Computed values

FeRhO3 [P63/mmc] by PBE+U => V/N 11.0 Å^3/atom
Fe<sub>3</sub>Cl<sub>8</sub> [P1] by r2SCAN => bipolar splitting energy 0.76 eV
Cu<sub>7</sub>B<sub>6</sub>S<sub>6</sub> [R-3] by HSE06 => calculated minimum direct energy gap 1.59 eV, mass density 4.19 g cm⁻³
NdAsS [Pnma] by PBE => V/N 22.9 Å^3/atom
Zr<sub>2</sub>CH [P3m1] by PBE => heat of formation -0.72 eV atom⁻¹
ordered CI<sub>6.5</sub>Cl<sub>2.5</sub> [P1] by HSE06 => calculated band-gap energy 1.89 eV
Ca3Cu2O4Cl2 [I4/mmm] by r²SCAN+rVV10 => V/N 14.1 Å^3/atom
MgMnNiGa [F-43m] by r2SCAN => heat of formation -0.17 eV atom⁻¹
LiOH·H2O [Cm] by r²SCAN+D4 => magnetization M 0.00 μB per atom
NaCdMoF<sub>6</sub> [P312] by r²SCAN+U => mass density 4.42 g cm⁻³, energy relative to competing phases 37 meV atom⁻¹
RbPt4Ge2 [R-3m] by r2SCAN => bulk modulus 77 GPa
K2NbVF6 [I4/m] by PBE => mass density 3.59 g cm⁻³, energy relative to competing phases 297 meV atom⁻¹, cohesive energy 4.54 eV atom⁻¹
KMnOF<sub>3</sub> [Pmmm] by r²SCAN+U => heat of formation -2.47 eV atom⁻¹
Ga2AlS3Cl3 [Pmn21] by PBE => heat of formation -1.04 eV atom⁻¹
CsCl-type RbF by the RPA on the volume (on PBE's orbitals) => V<sub>RPA</sub> 19.02 Å^3/atom [expt.: RbF (Fm-3m): volume 22.43 Å³/atom (diffraction)]
PrFeSi [P4/nmm] by PBE => mass density 6.36 g cm⁻³, energy relative to competing phases -45 meV atom⁻¹, electronic density of states at the Fermi level N(E<sub>F</sub>) 0.91 per eV per atom